CrWCl6 [P-31m] was studied in r²SCAN+U+rVV10, where its density equals 3.73 g/cm³.
GdCuAs₂ [P4/nmm] was studied in r2SCAN meta-GGA, where its volume equals 19.0 Å³/atom.
N2S3O [P1] was studied in r²SCAN+D4, where its lattice energy equals 66.8 kJ/mol and its lattice energy without the dispersion term equals 32.6 kJ/mol.
SrLu₂GeO₆ [P2₁] was studied in r2SCAN meta-GGA, where its formation energy equals -3.11 eV/atom.
Li₄Ge₇O₁₆ [P2/m] was studied in r2SCAN meta-GGA, where its net magnetic moment equals 0.00 μB/atom.
Within constrained RPA (on r²SCAN's bands without spin), monazite-type lanthanum chromate(V) (bands: r2scan) is found to have a repulsion U in the frontier d bands by constrained RPA of 3.5 eV, a Hund's coupling J in the frontier d bands by constrained RPA of 0.39 eV, a ratio U/W of the frontier d bands by constrained RPA of 5.58 and a ratio of the cost of moving an electron between two ions to its orbitals' spread by hopping of 5.26.
Experiment gives NiTe2 (P-3m1) a volume of 22.94 Å³/atom (diffraction). Within r2SCAN meta-GGA, nickel ditelluride [R-3m] is found to have a volume of 24.5 Å³/atom.
Experiment gives Sr2CuFeO3Se (P4/nmm) an ordered moment of 4.07 μB (for Fe, 1.5 K, neutron powder diffraction). Sr2CuFeO3Se [P4/nmm] was studied in r2SCAN meta-GGA, where its largest atomic moment equals 3.61 μB, its magnetisation equals 0.00 T and its lead of parallel spins over the best other order equals -245 meV per magnetic atom.
calcite-type cadmium carbonate was studied in r2SCAN meta-GGA, where its net magnetic moment equals 0.00 μB/atom.
CsPdH [Cmcm] was studied in r2SCAN meta-GGA, where its formation energy equals -0.30 eV/atom.
Within r2SCAN meta-GGA, NaCaTiF6 [P-31c] is found to have a density of 2.96 g/cm³, an energy above competing phases of 68 meV/atom and a cohesive energy of 5.12 eV/atom.
Cu₃Fe₂Te₂O₁₂ [P1] was studied in r2SCAN meta-GGA, where its formation energy equals -1.05 eV/atom.
Ca₅As₂Te [I4/mcm] was studied in DFT (PBE), where its energy above competing phases equals 34 meV/atom.
cubic perovskite BaPaO₃ was studied in r2SCAN meta-GGA, where its formation energy equals -3.45 eV/atom.
LiBe₄Al₃N₆ [P-3m1] was studied in HSE06 hybrid DFT, where its theoretical band gap equals 5.03 eV.
Within PBEsol+DMFT at 600 K with no U on the anions, paramagnetic, Li₂FeO₃ [C2/m] (double counting: following, kelvin: 600) is found to have a paramagnet's gap by DMFT of 0.7 eV, a paramagnet's largest lasting local moment along one axis by DMFT of 3.6 μB and a largest instantaneous local moment along one axis by DMFT of 3.79 μB.
Nb₃B₄ [Immm] was studied in DFT (PBE), where its bulk modulus equals 274 GPa.
Al(OH)F2·H2O [P-1] was studied in r²SCAN+rVV10, where its theoretical least direct gap equals 6.12 eV.
Ni₅Be₃ [P4/mmm] was studied in r2SCAN meta-GGA (remark: the magnetic order is undecided), where its largest atomic moment equals 0.61 μB, its magnetisation equals 0.17 T, its size of the spin polarisation at Fermi level equals 57 % and its lead of parallel spins over the best other order equals -1 meV per magnetic atom.
antiperovskite Lu3InN [Pm-3m] was studied in r2SCAN meta-GGA, where its formation energy equals -1.12 eV/atom.
Within r²SCAN+rVV10, Cs₂KAu₃Bi₂ [R-3m] is found to have a shear modulus of 9 GPa and a Young's modulus of 23.6 GPa.
Within r²SCAN+U, NiPa₂O₆ [P4₂/mnm] is found to have a theoretical least direct gap of 3.36 eV.
CrAsS [P2₁3] was studied in r2SCAN meta-GGA, where its volume equals 17.6 Å³/atom.
magnesium tin nitride [Pmn2₁] was studied in r²SCANh, where its volume equals 13.9 Å³/atom.